Simulation summary

When SrNiO3 in Pnma is calculated with r²SCAN, the a is 5.322 Å, the lattice parameter b is 7.589 Å, the cell parameter along the c axis is 5.381 Å, the volumetric mass density is 5.940 g/cm³, the mean nearest-neighbour (NN) spacing is 2.021 Å and the minimum interatomic distance is 1.908 Å.
When a germanium-for-oxygen substitution (GeO) (4-fold site) in fergusonite yttrium niobate (1/16 substitution) is calculated with HSE06, the a is 7.163 Å, the lattice parameter b is 11.22 Å, the cell parameter along the c axis is 4.987 Å, the average distance from the dopant site to its nearest neighbor is 1.987 Å and the volume change per atom is 5.857 %.
When a barium-for-potassium substitution (BaK) (site 3 of 3) in trigonal potassium sulfite (K2SO3) in No. 164 (1/12 substitution) is calculated with r²SCAN, the a is 5.946 Å, the cell parameter along the c axis is 6.971 Å, the mean distance between the dopant and its 17 nearest neighbours is 3.338 Å and the volume change per atom is 0.259 %.
We ran r²SCAN on a cadmium-for-gold substitution (CdAu) in rhombohedral K3Au3As2 in No. 166 (1/12 substitution) and found that its a is 6.155 Å, its cell parameter along the c axis is 20.47 Å, its mean distance between the dopant and its 2 nearest neighbours is 2.588 Å and its volume change per atom is 0.271 %.
We ran r²SCAN on C substituting for S in Y8BTe4S3 in R-3m (1 in 6) and found that its a is 8.067 Å, its cell parameter along the c axis is 20.94 Å, its mean distance between the dopant and its 6 nearest neighbours is 2.579 Å and its volume change per atom is -1.287 %.
When monoclinic TeAsI in No. 11 is calculated with r2SCAN+D3(BJ), the a is 6.900 Å, the lattice parameter b is 4.048 Å and the cell parameter along the c axis is 7.082 Å.
We ran PBEsol on tetragonal IrPt4Ni5 in No. 123 and found that its a is 2.669 Å and its cell parameter along the c axis is 17.81 Å.
When triclinic ordered Ga0.6Al0.4P0.2As0.8 in No. 1 is calculated with r²SCAN, the a is 3.980 Å, the lattice parameter b is 5.627 Å and the cell parameter along the c axis is 10.53 Å.
When trigonal HfTiPtS6 in No. 156 is calculated with HSE06+D3, the a is 3.515 Å and the cell parameter along the c axis is 17.18 Å.
When a film with its surfaces parallel to the (11-20) planes of W2Al (~13 Å thick ({110} of the parent cubic lattice)) is calculated with PBEsol, the a is 2.708 Å, the lattice parameter b is 7.666 Å, the mean nearest-neighbour (NN) spacing is 2.627 Å and the height difference Δz between the highest and lowest atoms is 11.30 Å.
When cubic ScAuZnIn in No. 216 is calculated with r²SCAN, the a is 6.666 Å.
We ran r²SCAN on a cadmium-for-gold substitution (CdAu) in cubic CaAu2In in No. 225 (1/16 substitution) and found that its a is 7.007 Å, its mean distance between the dopant and its 8 nearest neighbours is 3.114 Å and its volume change per atom is 0.898 %.
When monoclinic Rb2Cu2HfTe4 in No. 12 is calculated with r²SCAN, the a is 15.70 Å, the lattice parameter b is 4.217 Å, the cell parameter along the c axis is 8.585 Å, the volumetric mass density is 6.099 g/cm³, the mean nearest-neighbour (NN) spacing is 2.890 Å and the conventional unit cell angle β is 109.1 deg.
When Ag substituting for Ni in Rh3Ni in Pm-3m (1 in 8) is calculated with r²SCAN, the a is 3.762 Å, the mean distance between the dopant and its 12 nearest neighbours is 2.718 Å and the volume change per atom is 1.448 %.
When a mercury-for-antimony substitution (HgSb) in tetradymite-type Sb2SeTe2 in No. 166 (1/14 substitution) is calculated with rVV10, the a is 4.284 Å, the cell parameter along the c axis is 30.15 Å, the mean distance between the dopant and its 6 nearest neighbours is 3.106 Å and the volume change per atom is -0.717 %.
When SiC (P63mc) is measured, a = 3.079, c = 20.147 Å (8H, 300 K). We ran r²SCAN on 8H-silicon carbide and found that its a is 3.079 Å and its cell parameter along the c axis is 20.14 Å.
When monoclinic In2GaAl3N6 in No. 6 is calculated with r²SCAN, the a is 4.598 Å, the lattice parameter b is 3.235 Å, the cell parameter along the c axis is 9.782 Å and the conventional unit cell angle β is 90.02 deg.
We ran r²SCAN on a thallium-for-mercury substitution (TlHg) (site 4 of 5) in monoclinic MgHg5SeTe5 in No. 8 (with 5% thallium) and found that its a is 19.96 Å, its lattice parameter b is 4.615 Å, its cell parameter along the c axis is 9.205 Å, its mean distance between the dopant and its 4 nearest neighbours is 2.963 Å and its volume change per atom is 0.891 %.
When rhombohedral ordered In0.25Ga0.75As0.25Sb0.75 in No. 160 is calculated with r²SCAN, the a is 4.333 Å, the cell parameter along the c axis is 42.62 Å, the volumetric mass density is 5.494 g/cm³, the mean nearest-neighbour (NN) spacing is 2.608 Å and the minimum interatomic distance is 2.461 Å.
We ran r²SCAN on a silicon-for-gallium substitution (SiGa) in monoclinic CsGaSe2 in No. 15 (1/8 substitution) and found that its a is 7.774 Å, its lattice parameter b is 12.69 Å, its cell parameter along the c axis is 6.185 Å, its mean distance between the dopant and its 4 nearest neighbours is 2.416 Å and its volume change per atom is 0.028 %.
We ran r²SCAN on Sb substituting for Te in RbScTe2 in R-3m (1 in 14) and found that its a is 4.301 Å, its cell parameter along the c axis is 25.59 Å and its volume change per atom is -0.423 %.
In experiments on HfCo2 (Fd-3m), a = 6.908 Å (MgCu2 type). We ran PBEsol on cubic HfCo2 in No. 227 and found that its a is 6.757 Å.
When a bismuth-for-tellurium substitution (BiTe) in antiperovskite Na3TeH (1/8 substitution) is calculated with r²SCAN, the a is 4.738 Å, the mean distance between the dopant and its 12 nearest neighbours is 3.384 Å and the volume change per atom is 1.003 %.
In experiments on Mn3B2O6 (Pnnm), a = 4.633, b = 5.638, c = 8.714 Å (diffraction, on the paper's own axes). When orthorhombic Mn3B2O6 in No. 58 is calculated with HSE06 (remark: not the ground state), the a is 4.644 Å, the lattice parameter b is 5.691 Å and the cell parameter along the c axis is 8.729 Å.
When V substituting for Nb in Cs2NaNbOF5 in I4mm (1 in 4) is calculated with r²SCAN, the a is 6.292 Å, the cell parameter along the c axis is 8.723 Å, the average distance from the dopant site to its nearest neighbor is 1.642 Å and the volume change per atom is -1.141 %.
We ran r²SCAN on tetragonal Cd2HgSeTe2 in No. 119 and found that its a is 4.554 Å, its cell parameter along the c axis is 19.17 Å, its volumetric mass density is 6.344 g/cm³, its mean nearest-neighbour (NN) spacing is 2.760 Å and its Se–neighbour distance averaged over the 4 closest atoms is 2.695 Å.
We ran r²SCAN on a gallium-for-cadmium substitution (GaCd) (site 4 of 7) in rhombohedral ordered Cd0.875Zn0.125S0.875Te0.125 in No. 160 (1/21 substitution) and found that its a is 4.163 Å, its cell parameter along the c axis is 82.12 Å, its mean distance between the dopant and its 4 nearest neighbours is 2.447 Å and its volume change per atom is -0.203 %.
We ran PBEsol on trigonal Ba3TiFe2O9 in No. 164 and found that its a is 5.599 Å and its cell parameter along the c axis is 13.62 Å.
When a bismuth-for-silicon substitution (BiSi) (next to 6 Ti) in trigonal WTi5C4Si2 in No. 156 (1/8 substitution) is calculated with r²SCAN, the a is 3.088 Å, the cell parameter along the c axis is 17.64 Å, the mean distance between the dopant and its 6 nearest neighbours is 2.812 Å and the volume change per atom is 1.774 %.
When a niobium-for-vanadium substitution (Nb_V) (site 2 of 3) in rhombohedral V3RuNi3Si5 in No. 160 (1/9 substitution) is calculated with r²SCAN, the a is 3.828 Å, the cell parameter along the c axis is 39.88 Å, the mean distance between the dopant and its 10 nearest neighbours is 2.669 Å and the volume change per atom is 0.977 %.
When BaTiPt in P4/nmm is calculated with r²SCAN, the a is 4.555 Å and the cell parameter along the c axis is 7.658 Å.
We ran r²SCAN on rhombohedral BaSrPdAl in No. 160 and found that its a is 4.438 Å and its cell parameter along the c axis is 26.00 Å.